Simulation summary

With PET-OMAD-S (machine-learned potential), we obtain for Sc<sub>2</sub>InTe in R3m (remark: without LO-TO splitting) a highest optical phonon frequency at Γ of 240 1/cm.

With HSE06+D3, we obtain for GaAlS<sub>3</sub> in Cmc2<sub>1</sub> a volume of 19.7 Å³ per atom.

Calculations on Li3MgRe2Pd18 in I4mm with GGA-PBEsol yield a volume of 14.3 Å³ per atom.

Calculations on V<sub>2</sub>Ir in I4/mmm with HSE yield a ΔH<sub>f</sub> of -0.49 eV/atom.

Calculations on C<sub>6</sub>I<sub>2</sub>N<sub>4</sub>Te<sub>2</sub> in P2<sub>1</sub>/c (6 GPa) with rVV10 yield an electronic density of states near the Fermi level (within about 0.4 eV) of 0.202 states/eV per atom.

With r²SCAN, we obtain for Rb<sub>3</sub>KIn<sub>4</sub>P<sub>4</sub>H<sub>4</sub> in R3m a m<sub>e</sub>* of 0.16 mₑ.

With WC, we obtain for KZn₄Bi₃ in #123 an electronic density of states near the Fermi level (within about 0.2 eV) of 0.162 states/eV per atom.

Calculations on Ca<sub>4</sub>BiS<sub>2</sub>Cl in I4/mmm with OFR2 yield a volume of 25.6 Å³ per atom.

With GGA-PBEsol, we obtain for Sn₄Ge₄SeSTe₆ in Pm (under biaxial strain of -1% in the (001) plane) a volume of 26.7 Å³ per atom.

With GGA-PBEsol, we obtain for WRh<sub>2</sub>Co in Ama2 a volume of 13.1 Å³ per atom.

Calculations on Ta<sub>3</sub>WAl<sub>12</sub> in Immm ((001)-plane biaxial strain: +2%) with SevenNet-l3i5 (machine-learned potential) yield a volume of 16.1 Å³ per atom.

Calculations on Y<sub>5</sub>Ga<sub>3</sub> in P6<sub>3</sub>/mcm with GGA-PBEsol yield a volume of 25.3 Å³ per atom. In experiments on Y5Ga3 (P4/ncc), the volume is 25.85 Å³/atom (diffraction).

Calculations on HfTaSe<sub>4</sub> in P-3m1 ((0001)-plane biaxial strain: +1%) with r²SCAN+D3(BJ) yield a cell parameter a of 3.657 Å, a cell length c of 12.38 Å, a mass per unit volume of 7.825 g/cm³, a mean nearest-neighbour distance of 2.634 Å, a shortest Se–neighbor distance in the first coordination shell of 2.623 Å and a distance from selenium to the furthest atom in its first coordination sphere of 2.644 Å.

Calculations on LaAlO in P4/nmm (+2% biaxial strain in the (001) plane) with rSCAN yield an electronic density of states near the Fermi level (within about 0.2 eV) of 0.495 states/eV per atom.

Calculations on Mg2ZrRu4Ge in P4/mmm with SOGGA yield a volume of 14.7 Å³ per atom.

Calculations on ScAgSe<sub>2</sub> in C2/m with SevenNet-l3i5+D3(BJ) (machine-learned potential) yield a ΔH<sub>f</sub> of -1.07 eV/atom.

With rVV10, we obtain for InB<sub>2</sub>N<sub>3</sub> in P6<sub>3</sub>/m (2 GPa) a directional harmonic mean hole mass ⟨1/m<sub>h</sub>*⟩⁻¹ of 1.646 mₑ.

With GGA-PBEsol, we obtain for Mn<sub>6</sub>Te<sub>5</sub>S in R3 (-0.8% axial strain in the [11-20] direction) a calculated energy gap of 0.00 eV.

With r²SCAN, we obtain for UNi4In in F-43m (+1.5% uniaxial strain along [110]) an electronic density of states near the Fermi level (within about 0.2 eV) of 1.015 states/eV per atom, a spin polarisation in the vicinity of the Fermi level of 23.15 % and a largest atomic spin magnetic moment of 1.541 μB.

Calculations on Y<sub>2</sub>Hg<sub>2</sub>In in P4/mbm with GGA-PBEsol yield a ΔH<sub>f</sub> of -0.57 eV/atom.

Calculations on LaNiSn<sub>2</sub> in Cmcm ((001)-plane biaxial strain: -0.8%) with r²SCAN yield a cell parameter a of 4.494 Å, a cell length b of 18.15 Å, a cell length c of 4.576 Å, a mass per unit volume of 7.740 g/cm³, a mean nearest-neighbour distance of 2.723 Å and a shortest Ni–neighbor distance in the first coordination shell of 2.470 Å.

Calculations on PbZn3S2Se2 in Cmm2 with HSE yield a calculated energy gap of 1.53 eV.

With BEEF-vdW, we obtain for CuTlO<sub>2</sub> in P-4m2 a volume of 15.5 Å³ per atom.

Calculations on Pb<sub>2</sub>VO<sub>4</sub> in I4/mmm (lattice parameters set to Ba<sub>2</sub>VO<sub>4</sub> values) with HSE yield a magnetic moment of 0.14 Bohr magnetons per atom.